DFT results

According to PBE, SrCaCu2O4 in I4/mmm (+0.5% biaxial strain in the (001) plane) has a lattice constant a of 5.567 Å, a lattice constant c of 6.682 Å, a density of 5.113 g/cm³, a mean distance to the nearest neighbour of 2.121 Å, a shortest distance from O to its first shell of neighbours of 1.968 Å and a longest distance from O to its first shell of neighbours of 1.968 Å.
At the MACE-MPA-0 (machine-learned potential) level, Pb5CdS4Se2 in Amm2 (remark: doubtful: it includes the strain energy of another functional's geometry) shows a formation energy of -0.44 eV per atom.
At the HSEsol level, titanium oxide (TiO2) in P3121 (+1.6% uniaxial strain along [1-100]) shows a calculated smallest direct gap of 5.027 eV. Experiment gives unstrained TiO2 (anatase, I41/amd) a smallest direct gap of 3.98 eV (experiment quoted from earlier work).
At the MEAM (force field) level, aluminum nitride (AlN) in P63/mmc (+0.75% uniaxial strain along [11-20]) shows a volume of 9.0 Å³ per atom. Experiment gives unstrained AlN (P63mc) a volume of 10.43 Å³/atom (diffraction).
At the GFN1-xTB (tight binding) level, SnCSi6 in R3m shows a shear modulus (Hill average) of 31.31 GPa, a Young's modulus (Hill average) of 84.87 GPa, an elastic constant C11 of 143.4 GPa, an elastic constant C12 of 68.99 GPa, an elastic constant C13 of 74.29 GPa and an elastic constant C33 of 160.8 GPa.
At the PBE level, half-Heusler HfPtGe in F-43m (remark: doubtful) shows an electron effective mass of 0.27 electron masses.
According to PBE, intermetallic Dy4NiCd in F-43m has a lattice constant a of 13.46 Å. In the lab, Dy4NiCd (F-43m) shows a = 13.432 Å (Guinier powder X-ray diffraction).
At the PBEsol level, tantalum niobium oxide (TaNbO5) in P2/m (-0.5% biaxial strain in the (010) plane) shows a longest distance from Ta to its first shell of neighbours of 2.059 Å and a strain normal to the (010) plane of 0.174 %.
According to PBEsol, BaCuHfO4 in I4mm (at 8 GPa) has a lattice constant a of 3.730 Å, a density of 8.399 g/cm³, a mean distance to the nearest neighbour of 2.052 Å and a mean distance from the Hf site to its 4 nearest neighbours of 2.079 Å.
According to r2SCAN, Zn2SSe in R3m has a lowest optical phonon at the zone centre (negative if imaginary) of 45.57 cm⁻¹, a mean electronic relative permittivity of 5.871, a long-wavelength refractive index (mean over directions) of 2.423 and a birefringence (extraordinary less ordinary index) of 0.009.
At the SevenNet-l3i5 (machine-learned potential) level, intermetallic MgPtZn in Imma shows a shear modulus (Hill average) of 35.82 GPa and a Young's modulus (Hill average) of 97.79 GPa.
At the EAM (force field) level, C11b TaNi2 (at 15 GPa) (remark: doubtful: it relaxed to a cell whose proportions differ from the given one's by over 8%; without LO-TO splitting) shows a highest zone-center phonon of 292 cm⁻¹.
At the PBE level, Zr3Ti3In2C2 in P4mm shows a volume of 17.3 Å³ per atom.
According to MACE-MPA-0 (machine-learned potential), Sr6SiGeO2 in Pmma (Pmma order with 33% unlike pairs) has a formation energy of -1.43 eV per atom.
At the PET-OMat-S (machine-learned potential) level, β-PtO2 in Pnnm (+1.2% biaxial strain in the (001) plane) (remark: without LO-TO splitting) shows a highest zone-center phonon of 643 cm⁻¹. In experiments on unstrained PtO2 (α, P-3m1), the highest zone-centre phonon is 560 cm⁻¹ (Eg, highest of Raman-active modes only, Raman scattering).
At the r2SCAN level, intermetallic PdCd in P-6m2 shows a bulk modulus of 115 GPa.